First-principles data

We ran PW91 on PbSn [#221] (remark: doubtful) and found that its mean magnitude of the group velocity on the Fermi surface is 11.29 10⁵ m/s. When VMnB4 [#47] is calculated with PBE, the net magnetization is 0.27 μ_B/atom. We ran PBE on ordered ZnS0.25Se0.25Te0.5 [#156] and found that its electron effective mass m* is 0.09 m₀. We ran PBEsol on B3 BeS and found that its B_0 is 97 GPa. As measured, it has a bulk modulus of 105 GPa. We ran PBE on ordered Mo0.4W0.6N [#187] and found that its electronic DOS in a window of about ±0.2 eV centered on the Fermi energy is 0.581 states/eV per atom. When ordered Mg0.5Zn0.5In2O4 [#216] is calculated with MACE-MPA-0 (machine-learned potential), the frequency of the lowest Γ-point optical mode (negative values denote imaginary frequencies) is 74.51 1/cm. When TiFeSb [F-43m] is calculated with PBE (remark: doubtful), the electronic DOS in a window of about ±0.2 eV centered on the Fermi energy is 0.654 states/eV per atom, the mean magnitude of the group velocity on the Fermi surface is 2.741 10⁵ m/s, the spin polarization near the Fermi level is -77.72 %, the Hill shear modulus is 56.41 GPa, the Hill-averaged Young's modulus is 144.3 GPa and the elastic stiffness c11 is 187.4 GPa. When Pb4CdSe3Te2 [Cm] is calculated with PW91 (remark: doubtful: it includes the strain energy of another functional's geometry), the formation energy per atom is -0.48 eV/atom. We ran SevenNet-l3i5 (machine-learned potential) on Tl2OsCl3Br3 [#42] (+2.4% biaxial strain in the (001) plane) and found that its mean atomic volume is 30.9 Å³ per atom. We ran PBE on ordered Sc0.6Al0.4N [#166] (+0.8% biaxial strain in the (0001) plane) and found that its mean atomic volume is 10.4 Å³ per atom. We ran SevenNet-0 (machine-learned potential) on CaMn4O8 [R-3m] (+0.5% biaxial strain in the (0001) plane) and found that its elastic strain energy is 0.488 meV/atom and its average in-plane stress (tensile positive) is 1.146 GPa. We ran PET-MAD-S 1.6 (machine-learned potential) on LiCaInF6 [#163] and found that its mean atomic volume is 13.2 Å³ per atom. We ran PBEsol on LaBiSc2O6 [#156] and found that its hole eff. mass (directional harmonic avg.) is 1.584 m₀. We ran LDA on Pt2Si [#62] (on the lattice of Ni2Si) and found that its electronic DOS in a window of about ±0.4 eV centered on the Fermi energy is 0.262 states/eV per atom. We ran PBEsol on CuInPI [#24] (+1.5% biaxial strain in the (100) plane) and found that its mean atomic volume is 26.6 Å³ per atom. When zinc-blende CdSe [#216] (-1.5% uniaxial strain along [001]) is calculated with PET-OMat-S (machine-learned potential), the mean atomic volume is 29.8 Å³ per atom. Measurements on unstrained CdSe (P63mc) find a volume of 28.05 Å³/atom (diffraction).